NaGaGeAs₂ [R3m] (temperature: 300) was studied in HSE06, where its lattice thermal conductivity along c at 300 K by the Boltzmann equation in HSE06 equals 1.36 W/(m K).
MgPtO₃ [R3̄] (temperature: 300) was studied in HSE06, where its lattice thermal conductivity along c at 300 K by the Boltzmann equation in HSE06 equals 13.36 W/(m K).
Within HSE06, AgVTeO₆ [Cc] (temperature: 300) is found to have a lattice thermal conductivity along c at 300 K by the Boltzmann equation in HSE06 of 1.46 W/(m K).
As measured, Sc2Si2O7 (C2/m) has a thermal conductivity of 9.3 W/(m K) (polycrystal, 295 K, steady-state thermoreflectance). Within HSE06, thortveitite (Sc₂Si₂O₇) [C2/m] (temperature: 300) is found to have a lattice thermal conductivity along c at 300 K by the Boltzmann equation in HSE06 of 11.13 W/(m K).